Ag3CrO4Cl (P4/nmm): calculated and measured properties

Volume: calculated: DFT (PBE) 16.53 Å³/atom; PBEsol+U 15.53 Å³/atom; DFT-LDA 14.53 Å³/atom; DFT (r2SCAN) 15.83 Å³/atom; r²SCAN+rVV10 15.51 Å³/atom; PET-MAD-S 1.6 (machine-learned potential) 15.9 Å³/atom | lab: 16.10 Å³/atom (293 K, diffraction)
Lattice constant a: calculated: DFT-LDA 7.151 Å | lab: 7.389 Å (293 K, diffraction)
Lattice constant c: calculated: DFT-LDA 5.117 Å | lab: 5.306 Å (293 K, diffraction)